Calculated properties

Within PBE0@PBE, LaLuAl2O6 in R32 (+3% biaxial strain in the (0001) plane, other dimensions held) is found to have a calculated band gap of 7.06 eV.
Within revPBE+D3, trigonal Bi3Al2In in P3m1, trigonal is found to have a calculated band gap of 0.00 eV.
BCT-ZnO (biaxially strained by +0.5% in the (001) plane) was studied in revPBE, where its calculated band gap equals 0.83 eV. As measured, unstrained ZnO (adamantine, P63mc) has a band gap of 3.3 eV (300 K).
Within DFT-PBE, monoclinic NbTaAlYO8 in P2, monoclinic (+1% axial strain in the [010] direction) is found to have a calculated band gap of 3.36 eV.
Within PBE0, rhombohedral VCl3 in R-3, rhombohedral (remark: not the ground state) is found to have a calculated band gap of 0.00 eV. Experimentally, VCl3 (R-3) has a band gap of 2.08 eV (film, 1 layer, 4.3 K, scanning tunnelling spectroscopy).
Y2GaAlO6 in P-6m2 was studied in HSEsol, where its calculated band gap equals 4.61 eV.
monoclinic HfCl4 in P2/c, monoclinic (biaxially strained by +1.5% in the (001) plane) was studied in GLLB-SC, where its calculated band gap equals 6.42 eV.
arsenolite (As2O3) was studied in HSE06@PBE, where its calculated band gap equals 5.36 eV. When it is measured, the band gap is 4.0 eV (senarmontite type).
tetragonal MoCuBa2Se6 in I4/m, tetragonal was studied in hybrid DFT (HSE06), where its calculated band gap equals 0.00 eV.
Within DFT (r2SCAN), cubic NiCo3Si8 in Pm-3m, cubic (at a pressure of 4 GPa) is found to have a calculated band gap of 0.00 eV.
Within HSE06@PBE, trigonal Zn2MgS2Se in P3m1, trigonal (biaxially strained by -1.5% in the (0001) plane) is found to have a calculated band gap of 2.61 eV.
Within DFT-PBE, monoclinic BiSbTe3 in Cc, monoclinic is found to have a calculated band gap of 0.24 eV.
Al3B2P3Sb2 in R3m (at 4 GPa) was studied in revPBE, where its calculated band gap equals 0.00 eV.
orthorhombic Zn2CdMgO4 in Amm2, orthorhombic (biaxially strained by +1.2% in the (001) plane) was studied in HSE06@PBE, where its calculated band gap equals 2.23 eV.
Within DFT (r2SCAN), CuPt-ordered In2PAs is found to have a calculated band gap of 0.53 eV.
trigonal Mo3WSe6Te2 in P3m1, trigonal was studied in HSE06@PBE, where its calculated band gap equals 1.15 eV.
Within optB86b-vdW, orthorhombic MoW in Amm2, orthorhombic is found to have a calculated band gap of 0.00 eV.
orthorhombic SnSi11 in Pmm2, orthorhombic (in the GeSi11 lattice) was studied in GFN1-xTB (tight binding) (remark: doubtful: the gap is so narrow that the bands may be crossed or inverted), where its calculated band gap equals 0.08 eV.
W4SSe7 in Pm (+1% biaxial strain in the (001) plane) was studied in PBE+D3(BJ), where its calculated band gap equals 0.83 eV.
Within DFT-PBEsol, orthorhombic ZnHgCdSe3 in Imm2, orthorhombic (-1.5% axial strain in the [100] direction) (remark: doubtful: the gap is so narrow that the bands may be crossed or inverted) is found to have a calculated band gap of 0.06 eV.
monoclinic SnGeF8 in C2/m, monoclinic was studied in PBE0@PBE, where its calculated band gap equals 6.52 eV.
cubic SrF2 in Fm-3m (+1% biaxial strain in the (110) plane, other dimensions held) was studied in WC, where its calculated band gap equals 6.99 eV.
hexagonal WS2 in P63/mmc, hexagonal (+2.4% biaxial strain in (0001), no Poisson relaxation) was studied in GW (G0W0 from LDA), where its calculated band gap equals 1.27 eV. When unstrained WS2 (2H, P63/mmc) is measured, the band gap is 1.3 eV (indirect).
Within DFT (LDA), monoclinic PtZrS4 in P2/m, monoclinic is found to have a calculated band gap of 0.46 eV.